formula, space group, system, theory, remark, result, measured
OsAl2, I4/mmm, -, DFT-r2SCAN, -, enthalpy of formation -0.6 eV/atom, -
Ba₂ZnGa₇, P4̄m2, -, r2SCAN with the coupling to phonons, -, "Sommerfeld coefficient γ (r2SCAN, SOC-corrected where applicable) 7.78 mJ/(mol K²)", -
Mn₂PtO₆, Pnnm, -, r2SCAN+U, -, volume 10 Å^3/atom, -
HgGa₂Se₂, R3̄m, -, a fit to the RPA's screening (on r2SCAN's bands), -, inverse range of the dielectric screening 1.18 Å⁻¹, -
CuAu2TaTe4, P-42m, -, DFT-r2SCAN, -, incompressibility 31 GPa, -
MgInAlSnSb₄, I4̄, -, DFT-r2SCAN, -, enthalpy of formation -0.2 eV/atom, -
AcTe₃, Cmcm, -, "r2SCAN+rVV10, from the Fermi surface", -, ⟨ħω_p⟩ 5.74 eV, -
YRuO₄, P2₁/c, -, DFT-r2SCAN, -, maximum local magnetic moment 1.37 Bohr magnetons; net magnetization 0.00 T; energy advantage of parallel spin alignment over the best alternative arrangement -152 meV per magnetic atom, -
CaPdSi₃(101) surface, I4mm, -, DFT-r2SCAN, -, surface energy 1.0 J/m2, -
Mg2Sb3(BF4)4F9, P3, -, r2SCAN+rVV10, -, incompressibility 31 GPa, -
HfNiGa, P-62m, -, DFT-r2SCAN, -, incompressibility 163 GPa, -
Li₂WSiN₄, I4̄, temperature: 300, DFT-r2SCAN, -, lattice thermal conductivity κL in the c direction at 300 K from the phonon BTE with the r2SCAN functional 19.73 W/m·K, -
ilmenite-type zinc tin trioxide, -, -, r2SCAN+rVV10, -, D_calc 6.83 g/cm3; formation energy with respect to competing phases 47 meV per atom; cohesive energy per atom 4.53 eV/atom, -
CuNiSe₂, P3̄m1, -, DFT-r2SCAN, -, D_calc 7.08 g/cm3; formation energy with respect to competing phases 78 meV per atom; cohesive energy per atom 3.62 eV/atom; Fermi-level density of states 0.37 per eV per atom, -
Ca3S2F4, Pmc21, -, DFT-r2SCAN, -, enthalpy of formation -3.3 eV/atom, -
Ba₃Tb₄O₉, P2₁, -, DFT-r2SCAN, -, shear modulus 48 GPa; E 126 GPa, -
La₂Nb₁₂W₃O₃₇, C2/m, -, DFT-r2SCAN, the magnetic order is undecided, maximum local magnetic moment 0.35 Bohr magnetons; net magnetization 0.04 T; magnitude of the spin polarisation P at the Fermi energy 7 %, -
MgAl(BO₃)(CO₃), P2/c, -, BSE on r2SCAN, -, X-ray linear dichroism (XLD) at the boron K edge 28.50 Mb, -
yttrium tungstate (Y₂W₃O₁₂), P1̄, -, DFT-r2SCAN, -, volume 13 Å^3/atom, -
Sr6GeN2Se, Pmn21, "temperature: 600, bands: hse06, carriers: holes, doping: 19", "strained cells' levels (r2SCAN, without spin-orbit coupling)", -, hole deformation potential Ξh 1.9 eV, -
dititanium trioxide (Ti₂O₃), Fddd, -, r2SCAN+U, -, shear modulus 89 GPa; E 224 GPa, "Ti2O3 (α-Al2O3 type, R-3c): shear modulus 93.92 GPa (300 K, Hill average of single-crystal constants, ultrasonic pulse)"
Ba₂TaMoO₆, P4/mmm, -, DFT-r2SCAN, -, reflectance contrast between polarisations at 633 nm 6 points; color coordinate difference a* − b* -78, -
BaMg₃AgIn, P6̄m2, -, DFT-r2SCAN, -, D_calc 4.44 g/cm3; formation energy with respect to competing phases 69 meV per atom; cohesive energy per atom 2.30 eV/atom; Fermi-level density of states 0.57 per eV per atom, -
BaGe₂PN₅, P2₁2₁2₁, -, HISS, -, computed HISS band gap 4.71 eV; computed difference between the lowest direct and fundamental band gaps (E_dir − Eg) in HISS 0.00 eV, -
gadolinium copper oxide (Gd₂CuO₄), I4/mmm, -, "r2SCAN+U, with HSE06's ε∞", -, static dielectric constant 18, "static permittivity 13.5 (single crystal, in the basal plane, 300 K, infrared reflectance)"
lanthanum stannate (La₂Sn₂O₇), Fd3̄m, carriers: holes, "HSE06 with spin-orbit coupling where it matters, averaged at 300 K", -, direction-averaged hole mass from HSE06 2.12 m_e, -
YZr₃Mn₄Fe₁₆, P4̄3m, -, DFT-r2SCAN, -, magnetization M 2.1 Bohr magnetons per atom, -
NaYAg3Sc3Se8, R-3m, -, DFT-r2SCAN, -, incompressibility 62 GPa, -
Na₂CrO₂, P3̄m1, -, DFT-r2SCAN, -, shear modulus 26 GPa; E 68 GPa, -
delafossite CuScO2, R-3m, temperature: 300, Boltzmann equation in r2SCAN, -, "average lattice thermal conductivity at 300 K from the Boltzmann transport equation with r2SCAN 22.37 W/m·K; lowest directional κL at 300 K (r2SCAN, phonon BTE) 19.07 W/m·K; average relative linewidth ⟨Γ/ω⟩ at 300 K from the r2SCAN phonon Boltzmann equation 1.65 %; Wigner coherence term as a fraction of the total lattice thermal conductivity at 300 K (r2SCAN, Boltzmann transport) 0.67 %", -
KFe₂Te₂, Cmmm, -, DFT-r2SCAN, -, incompressibility 31 GPa, -
LiPd₂Al₄, Fd3̄m, -, DFT-r2SCAN, -, "lowest plasma energy Ep over electric-field directions 7.36 eV; ωp,mid/ωp,max (principal values) 1; solar absorptance αs (flat surface) 24 %; T_vis (daylight, 10 nm thick film) 72 %; −ε1/ε2 at 800 nm 5.87; optical reflectivity at a wavelength of 800 nm 93 %", -